Computed values

- Al4SiGe3P4 [Cm, monoclinic], -2% biaxial strain in the (001) plane: r²SCAN (remark: doubtful) static relative permittivity 11.0
- beta-TeO3, -1.2% biaxial strain in the (0001) plane: r²SCAN cell parameter a 4.877 Å, c-axis lattice parameter 13.16 Å, density ρ 6.456 g/cc, mean nearest-neighbor separation 1.912 Å, d_min(Te–first shell) 1.912 Å, longest Te bond length in the first coordination shell 1.912 Å [experiment: unstrained TeO3 (R-3c): a = 4.901, c = 13.03 Å (powder X-ray diffraction), density = 5.07 g/cm³]
- KAuC2 [P4/mmm, tetragonal]: r²SCAN Γ-point frequency of the computational cell's topmost phonon branch 2029 cm^-1
- ordered Sn0.125Ge0.125Si0.75 [Pm, monoclinic], +2.25% shear strain between [100] and [001]: GFN1-xTB (tight binding) strain energy Es 1.059 meV per atom, shear stress 0.652 GPa
- CrB-type ScSi, at 7.5 GPa: HSE06 lowest optical phonon frequency at Γ (imaginary shown as negative) 206.3 cm^-1
- VFePtPd [I-4m2]: PET-OMat-S (machine-learned potential) atomic volume 14.0 Å³/atom
- Sr2CdSn3 [Cm, monoclinic]: MACE-MPA-0 (machine-learned potential) (remark: without LO-TO splitting) top zone-centre optical mode 119 cm^-1
- HfPt2Si2 [I4/mmm, tetragonal]: TM atomic volume 15.6 Å³/atom
- LiNbOsGe [F-43m, cubic]: N12 bulk modulus B0 202 GPa
- Sc2InAlN4 [R3m, rhombohedral]: PBEsol E_f -1.25 eV atom⁻¹
- TaF4 [I4/mmm], -3% biaxial strain in the (001) plane: LDA atomic volume 11.3 Å³/atom
- Cd4Se2STe [Pm]: Stillinger-Weber (force field) atomic volume 28.4 Å³/atom
- Ba10CaLa [I4/mmm, tetragonal], +1% biaxial strain in the (100) plane: r²SCAN average DOS within approximately ±0.4 eV of the Fermi level 1.473 states/eV per atom, strain energy Es 0.847 meV per atom, mean biaxial stress (tension positive) 0.211 GPa
- Ga5AlP4As2 [P3m1, trigonal], +2% uniaxial strain along [11-20], other dimensions held: GFN1-xTB (tight binding) strain energy Es 2.534 meV per atom, stress along the uniaxial loading direction (positive for tension) 1.677 GPa
- BaZnGe [Cmcm]: HISS atomic volume 27.7 Å³/atom [experiment: BaZnGe (P63/mmc): volume = 27.68 Å³/atom (diffraction)]
- PdAuIn4 [P4/mmm, tetragonal]: r²SCAN average DOS within approximately ±0.2 eV of the Fermi level 0.321 states/eV per atom